DFT results

1. magnesium oxide (P4/nmm): PBE+D3(BJ) formation energy -2.29 eV/atom; vs experiment: MgO (fcc, Fm-3m): formation enthalpy = -143.84 kcal/mol, or -3.1188 eV/atom (298 K)
2. wurtzite AlN (P63mc): DFT-r2SCAN (remark: without LO-TO splitting) top zone-centre optical mode 739 cm⁻¹; vs experiment: AlN (F-43m): highest zone-centre phonon = 646 cm⁻¹ (film, infrared spectroscopic ellipsometry)
3. MgCdZn4O6 (magnesium cadmium zinc oxide) (P3m1): DFT-PBEsol formation energy -1.59 eV/atom
4. ordered Ba0.5Sr0.5ZrO3 (Pmm2), +1.5% biaxial strain in the (001) plane: DFT-r2SCAN a-axis length 4.238 angstrom, lattice constant b 8.475 angstrom, unit-cell edge length c 4.146 angstrom, density 5.612 g/cm3, ⟨dNN⟩ 2.257 angstrom, d_max from O to its first coordination shell 2.149 angstrom